Computed values

Q: What does rSCAN give for Se replacing Si (SeSi) in stishovite (SiO2) (x_Se = 25%)?
A: The calculated maximum bandgap in the neighbourhood of the Fermi energy is 2.330 eV and the calculated E_gap (HOMO-LUMO) is 2.330 eV.
In experiments on undoped SiO2 (P42/mnm), the optical gap is 8.75 eV (single crystal, 290 K, optical absorption threshold).

Task: estimate the vdW-DF3-opt1 result for Nb2Te in No. 129.
Answer: electronic density of states near the Fermi level (within about 0.2 eV) 0.781 states/eV per atom

Task: estimate the r2SCAN+SOC result for the (11-20) surface of CuZnAs in P63mc (6.2 Å film).
Answer: work function φ 5.1 eV

Task: estimate the DFT (PBEsol) result for Cl replacing Se (ClSe) (next to 3 Pd) in PtPd2Te4Se2 in No. 8 (substitution level 1/6) (remark: doubtful: the average over energy may be far from the value at the Fermi level itself, and can even change the other way).
Answer: electronic density of states near the Fermi level (within about 0.4 eV) 0.418 states/eV per atom

Q: What does r2SCAN+D3(BJ) give for neutral interstitial Li (Li_i) in HfZr3Se8 in No. 166 (24-atom supercell, elemental reference states)?
A: The formation energy E_f is -1.9 eV.

Task: estimate the HLE16 result for I replacing Se (ISe) in Ba2Zn2O2SeTe in No. 156 (substitution level 1/4) (remark: doubtful).
Answer: net μ_spin per cell 1.014 μ_B

Q: What does HISS give for LaTi2Zn9 in No. 12?
A: The electronic density of states near the Fermi level (within about 0.4 eV) is 0.293 states/eV per atom, the near-EF spin polarization is -4.22 % and the maximum atom-resolved spin moment is 1.469 μ_B.

Task: estimate the DFT (LDA) result for the LuCo2Ge2 (1 0 0) surface in No. 139 (7.7 Å thick film) (remark: doubtful: it includes the strain energy of another functional's geometry).
Answer: surface formation energy 2.1 J/m2

Q: What does rVV10 give for Ge replacing In (GeIn) in Cu2InBi2Se2O4 in No. 139 (substitution level 1/4)?
A: The substitution energy is 0.9 eV.

Task: estimate the TASK result for the MnAl4 (1 1 0) surface in No. 87 (13.2 Å thick film).
Answer: electronic density of states near the Fermi level (within about 0.2 eV) 0.407 states/eV per atom, near-EF spin polarization -15.80 % and maximum atom-resolved spin moment 3.366 μ_B

Q: What does hybrid DFT (HSE06) give for beta-B2O3 in Cmc21?
A: The calculated maximum bandgap in the neighbourhood of the Fermi energy is 10.63 eV and the calculated E_gap (HOMO-LUMO) is 10.63 eV.
Experiment gives B2O3 (phase not stated) a band gap of 9.0 eV.

Task: estimate the DFT (r2SCAN) result for a neutral As vacancy (VAs) (site 3 of 3) in Al7P3As3Sb in No. 44 (28 atoms/cell).
Answer: average outward displacement of the defect's nearest neighbors -0.159 Å and max. displacement of host atoms 0.839 Å

Q: What does DFT (PBEsol) give for La3Au3Al5Ga in No. 8?
A: The ΔHf is -0.6 eV/atom.

Task: estimate the MS-PBEl result for a neutral N vacancy (next to 6 Cr) in Mo3Cr2N5 in P-6m2 (40-atom cell, from the pure elements) (remark: doubtful: it includes the strain energy of another functional's geometry).
Answer: formation energy E_f 0.1 eV

Q: What does DFT (r2SCAN) give for Zn replacing In (ZnIn) (site 1 of 2) in In2AlAs3 in No. 186 (substitution level 1/16)?
A: The substitution energy is 0.6 eV.

Task: estimate the HSE03 result for a thin (11-20)-oriented layer of BeZnS2 (roughly 7 Å in thickness, a {110} face of the cubic parent, outermost sulfur substituted with selenium).
Answer: calculated min. direct gap 4.145 eV

Task: estimate the hybrid DFT (HSE06) result for the CdZn3Se2Te2 (11-20) surface in No. 160 (4.2 Å thick film).
Answer: calculated bandgap energy 3.1 eV

Q: What does PET-OMat-S (machine-learned potential) give for Ni5In3Sn2 in No. 63?
A: The lowest Γ-point phonon frequency excluding acoustic modes (imaginary reported as negative) is 48.20 1/cm.

Q: What does hybrid DFT (HSE06) give for a neutral O vacancy (site 7 of 8) in CaLa3Fe4O12 in Pm (40-atom cell)?
A: The electronic density of states near the Fermi level (within about 0.4 eV) is 0.012 states/eV per atom, the net μ_spin per cell is 40 μ_B and the maximum atom-resolved spin moment is 4.174 μ_B.

Q: What does DFT (r2SCAN) give for Hf2PSe in R3m?
A: The electronic density of states near the Fermi level (within about 0.2 eV) is 0.559 states/eV per atom and the average band velocity magnitude at EF is 4.978 10⁵ m/s.

Task: estimate the LDA (VWN) result for the (110) surface of CaAuGa in C2/m (7.8 Å film).
Answer: electronic density of states near the Fermi level (within about 0.2 eV) 0.709 states/eV per atom

Q: What does hybrid DFT (HSE06) give for a freestanding sheet of Sc2Se3?
A: The CBM depth below vacuum is 4.6 eV.

Task: estimate the hybrid DFT (HSE06) result for Cd replacing Al (CdAl) in YRu3AlSn in No. 187 (substitution level 1/6).
Answer: electronic density of states near the Fermi level (within about 0.4 eV) 0.668 states/eV per atom

Task: estimate the DFT (LDA) result for MnPtCu2 in No. 139.
Answer: electronic density of states near the Fermi level (within about 0.4 eV) 0.462 states/eV per atom, near-EF spin polarization -12.93 % and maximum atom-resolved spin moment 3.525 μ_B

Task: estimate the hybrid DFT (HSE06) result for the Rh2NiGe (1 1 0) surface in No. 225 (8.3 Å thick film) (remark: doubtful: it includes the strain energy of another functional's geometry).
Answer: surface formation energy 1.0 J/m2

Q: What does DFT (LDA) give for neutral interstitial O (O_i) in KIBr6 in No. 2 (24 atoms/cell)?
A: The calculated maximum bandgap in the neighbourhood of the Fermi energy is 1.692 eV and the calculated E_gap (HOMO-LUMO) is 1.692 eV.

Q: What does r2SCAN+rVV10 give for a neutral Ni vacancy (VNi) in Ni2H in No. 164 (Ni-rich case, periodic cell with 27 atoms)?
A: The formation energy E_f is 0.9 eV.

Task: estimate the HISS result for a thin (100)-oriented layer of HfRhSi (ca. 13 Å thick).
Answer: work function φ 2.9 eV

Q: What does HISS give for the Ti5Ni3 (1 1 0) surface in No. 123 (8.4 Å thick film) (remark: doubtful: it includes the strain energy of another functional's geometry)?
A: The surface formation energy is 1.9 J/m2.

Q: What does BEEF-vdW give for Nb4Rh4As3P in No. 6?
A: The volume per atom is 15 A^3/atom.

Task: estimate the DFT (PBEsol) result for the Sb4Te3 (11-20) surface in No. 166 (4.3 Å thick film).
Answer: work function φ 4.2 eV

Task: estimate the DFT (r2SCAN) result for the (110) surface of CoNi2Sn4 in C2/m (3.8 Å film).
Answer: work function φ 4.5 eV